DFT results

Calculations on orthorhombic BiMg₂VO₆ (space group Pnma) with r2SCAN+D4 yield a computed bandgap energy of 3.72 eV.

Measurements on Ce3Al (P63/mmc) find a volume of 29.27 Å³/atom (diffraction). With revTPSS, we obtain for α-Ce₃Al a volume per atom of 24.7 Å³/atom.

In experiments on Lu2O3 (Ia-3), the shear modulus is 69.31 GPa (Mn2O3 type, polycrystal, 293 K, 96% dense, resonance), the Young's modulus is 200 GPa (ceramic) and the Poisson's ratio is 0.287 (Mn2O3 type, polycrystal, 293 K, 96% dense, resonance). With r²SCAN, we obtain for C-type Lu₂O₃ an aggregate shear modulus of 74.8 GPa, an isotropic Young's modulus of 195 GPa, an isotropic transverse contraction ratio of 0.301, a single-crystal elastic constant C11 of 248 GPa, a single-crystal elastic constant C12 of 121 GPa and a single-crystal elastic constant C13 of 121 GPa.

Measurements on CdCr2O4 (Fd-3m) find a = 8.57 Å (spinel structure). With r2SCANh, we obtain for spinel CdCr₂O₄ a lattice parameter along the a axis of 8.591 Å.